According to r2SCAN meta-GGA, alpha-cristobalite GeO2 (P41212) (+2.4% biaxial strain in the (100) plane) has a volume of 15 Å³/atom. In the lab, unstrained GeO2 (P42/mnm) shows a volume of 9.26 Å³/atom (diffraction). At the DFT (PBEsol) level, ordered MnCo<sub>2</sub>Sn<sub>0.75</sub>Si<sub>0.25</sub> (R-3m, no. 166) shows a volume of 12 Å³/atom. According to r2SCAN meta-GGA, ZrNbCAs (P-3m1, no. 164) (+2.4% biaxial strain in the (10-10) plane) has a volume of 16 Å³/atom. At the HISS level, ordered MnSn<sub>0.5</sub>Ge<sub>0.5</sub> (I4mm, no. 107) (+2% biaxial strain in the (001) plane) shows a volume of 15 Å³/atom. At the r2SCAN meta-GGA level, La<sub>3</sub>Y<sub>2</sub>GaO<sub>9</sub> (P3m1, no. 156) shows a volume of 14 Å³/atom. At the MACE-MPA-0 (machine-learned potential) level, Ta3Nb2Rh (P4/mmm) (-0.75% biaxial strain in the (001) plane) shows a volume of 17 Å³/atom. According to PET-OMat-S (machine-learned potential), MgLiP (P4/nmm) has a volume of 16 Å³/atom. At the PBEsol+D3 level, wurtzite AlAs (P63mc) (+2% uniaxial strain along [0001]) shows a volume of 23 Å³/atom. Measurements on unstrained AlAs (F-43m) find a volume of 22.67 Å³/atom (diffraction). At the HSE06 hybrid DFT level, Au8InSn2 (C2/m) shows a volume of 19 Å³/atom. At the SevenNet-0 (machine-learned potential) level, Sr<sub>2</sub>ZrRuO<sub>6</sub> (I4/m, no. 87) shows a volume of 13 Å³/atom. According to rev-vdW-DF2, CdSnSeTe (P6<sub>3</sub>mc, no. 186) has a volume of 34 Å³/atom. At the PET-OMat-S (machine-learned potential) level, V2FeNi3 (P4/mmm) shows a volume of 12 Å³/atom. According to DFT (PBEsol), PdCo<sub>2</sub>Pt<sub>5</sub>Ni<sub>2</sub> (P2/m, no. 10) (+2% uniaxial strain along [100]) has a volume of 13 Å³/atom. At the PET-OMat-S+D3(BJ) (machine-learned potential) level, C<sub>26</sub>H<sub>10</sub>N<sub>4</sub> (P-1, no. 2) (at 6 GPa) shows a volume of 9 Å³/atom. In experiments on C26H10N4 (P-1) at ambient pressure, the volume is 12.45 Å³/atom (100 K, diffraction). At the DFT (PBEsol) level, Cs2Na2HgSb2 (R-3m) shows a volume of 43 Å³/atom. According to DFT (PBEsol), Ge2N2O (Cmc21) (+1% uniaxial strain along [010]) has a volume of 14 Å³/atom. As measured, unstrained Ge2N2O (Cmc21) has a volume of 13.68 Å³/atom (diffraction). At the PET-OMAD-S (machine-learned potential) level, Hf<sub>2</sub>InP (P6<sub>3</sub>/mmc, no. 194) (-0.75% biaxial strain in the (0001) plane) shows a volume of 20 Å³/atom. At the rigid-ion Morse (force field) level, ordered Ba<sub>0.5</sub>Sr<sub>0.5</sub>O (P-6m2, no. 187) shows a volume of 19 Å³/atom. According to DFT (PBEsol), LaNiNb2O7F (P4/mmm) has a volume of 14 Å³/atom. According to DFT (PBEsol), Si<sub>2</sub>CGe (Cm, no. 8) has a volume of 15 Å³/atom. According to r2SCAN meta-GGA, TaCu (Pm-3m, no. 221) has a volume of 15 Å³/atom. According to MACE-MPA-0 (machine-learned potential), SrCuNi<sub>2</sub>F<sub>8</sub> (Cmmm, no. 65) has a volume of 14 Å³/atom. According to OFR2, Ta2Cu3 (I4/mmm) has a volume of 14 Å³/atom. According to r2SCAN+D3(BJ), VSCl (C2/m, no. 12) (-2.4% uniaxial strain along [010]) has a volume of 18 Å³/atom. According to DFT-LDA, Pd3Ag2Cu2 (C2/m) has a volume of 14 Å³/atom. At the optB88-vdW level, Ti<sub>2</sub>CuAl (Pmmm, no. 47) (-1.5% biaxial strain in the (001) plane) shows a volume of 15 Å³/atom. At the DFT (PBEsol) level, InBPSb (Pmmm, no. 47) shows a volume of 19 Å³/atom. At the SevenNet-l3i5 (machine-learned potential) level, Mg<sub>2</sub>Cu<sub>2</sub>Ga<sub>3</sub> (C2/m, no. 12) shows a volume of 17 Å³/atom. At the optB88-vdW level, CB<sub>4</sub>Cl<sub>6</sub>O (R3m, no. 160) (at 1.5 GPa) shows a volume of 19 Å³/atom. In the lab, CB4Cl6O (R3m) at ambient pressure shows a volume of 22.69 Å³/atom (292 K, diffraction). At the rev-vdW-DF2 level, InCoI<sub>3</sub> (C2/m, no. 12) shows a volume of 37 Å³/atom. According to MACE-MPA-0+D3(BJ) (machine-learned potential), Ca<sub>2</sub>SiO<sub>4</sub> (P2<sub>1</sub>/m, no. 11) has a volume of 13 Å³/atom. When Ca2SiO4 (P21/c) is measured, the volume is 14.02 Å³/atom (298 K, diffraction). At the LAK level, CuAlC<sub>4</sub>N<sub>4</sub> (P-43m, no. 215) shows a volume of 20 Å³/atom.